DFT results

At the GGA-PBE level, In3NPAs (P3m1, no. 156) shows a volumetric mass density of 5.407 g/cc, a mean distance to the closest neighbouring atom of 2.408 angstrom, a length of lattice vector a of 4.044 angstrom, a c lattice constant of 10.07 angstrom and an In-site bond distance averaged over the first neighbor shell of 2.488 angstrom. At the GGA-PBEsol level, a sheet of ordered Hg0.5Zn0.5Br2 (fixed CdZnBr4 cell) shows a mean distance to the closest neighbouring atom of 2.636 angstrom, a z_max − z_min of the atomic positions of 3.151 angstrom and an avg. NN distance at the Hg site (6 neighbors) of 2.786 angstrom. According to PET-OMAD-S (machine-learned potential), a sheet of niobium diselenide (+2% uniaxial strain along the shortest lattice vector) has an E_strained − E_unstrained of 2.338 meV atom⁻¹ and a uniaxial stress (tension positive) of 1.087 N/m. According to DFT-LDA, ReTiS2Se2 (P3m1, no. 156) has a net magnetic moment μ of 0.1 Bohr magnetons per atom. At the HSE06@PBE level, BaSrHf2O6 (Fm-3m) (-1.5% biaxial strain in the (001) plane) shows a theoretical E_gap of 5.4 eV. At the GGA-PBE level, V4CP2 (P-62m, no. 189) shows a cell volume per atom of 12 Å³/atom. At the GGA-PBEsol level, Fe3CoNi8 (Pmmm) (-2.4% biaxial strain in the (001) plane) shows a maximum first-shell Co–neighbour separation r_max of 2.471 angstrom and an ε⊥ (normal to the (001) plane) of 2.707 %. According to PET-OMat-S (machine-learned potential), MgTiGeO5 (Amm2, no. 38) ((100) in-plane biaxial strain of +4.5%) has a cell volume per atom of 12 Å³/atom. In the lab, GaSe (P63/mmc) shows a density of 5.03 g/cm³ (hexagonal) and a = 3.755, c = 15.94 Å (hexagonal). At the PBE+D3(BJ) level, β-gallium(II) selenide (initial space group P63/mmc) shows a volumetric mass density of 5.032 g/cc, a mean distance to the closest neighbouring atom of 2.460 angstrom, a length of lattice vector a of 3.771 angstrom, a c lattice constant of 15.94 angstrom and a shortest distance between gallium and a neighbouring atom of 2.443 angstrom. At the PBE+D3(BJ) level, Al3B3N5P (P3m1, no. 156) (at 2 gigapascals) shows a volumetric mass density of 3.156 g/cc, a mean distance to the closest neighbouring atom of 1.698 angstrom, a shortest N–X distance (X in the first shell) of 1.432 angstrom, a maximum first-shell N–neighbour separation r_max of 1.883 angstrom and a volume change of -20.83 %. According to GGA-PBEsol, tantalum monocarbide (F-43m, no. 216) has a density of states N(E) averaged over approximately EF ± 0.2 eV of 0.363 states/eV per atom and a Fermi-surface average of vF of 6.902 10⁵ m/s. According to GGA-PBE, CaTi2O4 (Cmcm) (+1.6% uniaxial strain along [010], other dimensions held) has a density of states N(E) averaged over approximately EF ± 0.4 eV of 0.425 states/eV per atom, an E_strained − E_unstrained of 2.419 meV atom⁻¹ and a stress along the uniaxial loading direction (positive for tension) of 4.561 GPa. According to DFT-LDA, ordered In0.5Ga0.5S0.25Se0.75 (P3m1, no. 156) ((0001) in-plane biaxial strain of -0.5%) has a theoretical E_gap of 0.4 eV. At the PET-OMAD-S (machine-learned potential) level, In3GaN3Sb (Pm, no. 6) shows a polycrystalline shear modulus in the Voigt-Reuss-Hill approximation of 27.31 GPa, an E_VRH of 71.98 GPa, a Voigt-Reuss-Hill Poisson ratio ν_VRH of 0.318, a polycrystalline longitudinal sound velocity of 4.007 km s⁻¹, a speed of sound (shear waves, polycrystal) of 2.071 km s⁻¹ and an elastic Debye temperature θD of 259.4 K. According to r²SCAN, Ba2TiSnO6 (P4/mmm, no. 123) ((001) in-plane biaxial strain of +2%) has a theoretical E_gap of 2.2 eV. According to DFT-LDA, In2GaAlSe6 (P-6m2) has a cell volume per atom of 24 Å³/atom. According to GGA-PBEsol, TiNF (F-43m) (on the lattice of ZrNF) has a lowest zone-centre optic mode frequency (negative when imaginary) of -169.0 cm^-1, a mean electronic dielectric constant ε∞ of 11.70, a zero-frequency electronic refractive index (directional average) of 3.421 and a birefringence Δn (ne − no) of 0.000. According to GGA-PBEsol, a sheet of ordered AlSe0.5S0.5 (remark: doubtful) has an EA of 4.1 eV. At the RPBE level, PdCuSn2 (Pnnm, no. 58) shows a heat of formation of -0.3 eV/atom. According to r²SCAN, Cs2PdF6 (Fm-3m, no. 225) has a theoretical E_gap of 2.7 eV. At the GGA-PBE level, Ca2Zn3Se2Te3 (R3m, no. 160) shows a volumetric mass density of 4.258 g/cc, a mean distance to the closest neighbouring atom of 2.707 angstrom, a length of lattice vector a of 4.424 angstrom, a c lattice constant of 56.40 angstrom and an avg. NN distance at the Ca site (4 neighbors) of 2.878 angstrom. According to PBE+D3(BJ), Bi4O4Cl3Br (Amm2) (-3% biaxial strain in the (001) plane) (remark: doubtful) has a hole conductivity effective mass (directional harmonic mean) of 0.954 m0. According to GGA-PBEsol, aluminium telluride (R3, no. 146) (remark: doubtful) has a CBM effective mass of 0.29 m0. According to GGA-PBEsol, Pb2SSe (C2/m) (+2% biaxial strain in the (001) plane) has an E_strained − E_unstrained of 6.751 meV atom⁻¹ and a mean in-plane stress σ∥ (positive = tensile) of 1.984 GPa. At the GGA-PBEsol level, Hf3SiO8 (P2/m, no. 10) (at 12 gigapascals) shows a length of lattice vector a of 4.549 angstrom, a cell length b of 3.078 angstrom, a c lattice constant of 9.234 angstrom, a volumetric mass density of 8.883 g/cc, a mean distance to the closest neighbouring atom of 1.925 angstrom and a shortest O–X distance (X in the first shell) of 1.696 angstrom. As measured, Si (Ia-3) has a bulk modulus of 117 GPa (Si-III (bc8), pressure derivative fixed at 5, compression). At the GGA-PBE level, silicon-III shows a B0 of 84 GPa. According to r²SCAN, TiNbC2 (P4/mmm) (+3% biaxial strain in the (001) plane) has a theoretical E_gap of 0.0 eV. At the GGA-PBEsol level, HfV3O8 (C2/m) shows a cell volume per atom of 10 Å³/atom. In experiments on CaIn (Pm-3m), a = 3.856 Å (CsCl type). According to GGA-PBEsol, CaIn (Pm-3m, no. 221) has a length of lattice vector a of 3.797 angstrom, a volumetric mass density of 4.700 g/cc and a mean distance to the closest neighbouring atom of 3.288 angstrom. According to PBE0@PBE, a sheet of Bi2Te2Se has an EA of 4.1 eV. According to GGA-PBEsol, ScCu3Se3 (R-3, no. 148) (at 5 gigapascals) has a CBM effective mass of 0.82 m0. Experiment gives Ca2CuO3 (Immm) a volume of 12.56 Å³/atom (diffraction). According to SevenNet-l3i5 (machine-learned potential), dicalcium cuprate (Immm, no. 71) has a cell volume per atom of 13 Å³/atom.